Simulation summary

| compound | symmetry | theory | remark | theoretical band gap [eV] | observed |
|---|---|---|---|---|---|
| PdFeBi2O6 | Pc | r2SCAN+U+rVV10 | - | 0.0 | - |
| Li2In3Bi3 | R3m | r2SCAN | - | 0.0 | - |
| Co2TeO6 | P-31m | HSE06 | - | 4.0 | - |
| Al(NO3)2F | P4bm | r2SCAN+rVV10 | - | 4.3 | - |
| NbO5P | P-4m2 | DD-RSH-CAM with spin-orbit coupling | - | 5.9 | - |
| AlFeCo2 | P4/mmm | r2SCAN | - | 0.0 | - |
| SrSnTc2O6 | R3 | HSE06 | - | 2.3 | - |
| Be3N2 | P63/mmc | HSE06 | - | 4.6 | Be3N2 (Ia-3): band gap 3.8 eV (film, ellipsometry) |
| Rh2ZnSiS6 | P4_2/nmc | r2SCAN+rVV10 | - | 0.6 | - |
| Pb2Sb2Te3 | R-3m | HSE06 | - | 0.0 | - |
| TiRu2 | P63/mmc | r2SCAN | - | 0.0 | - |
| IrMg3O5 | P-1 | r2SCAN | without spin-orbit coupling | 0.3 | - |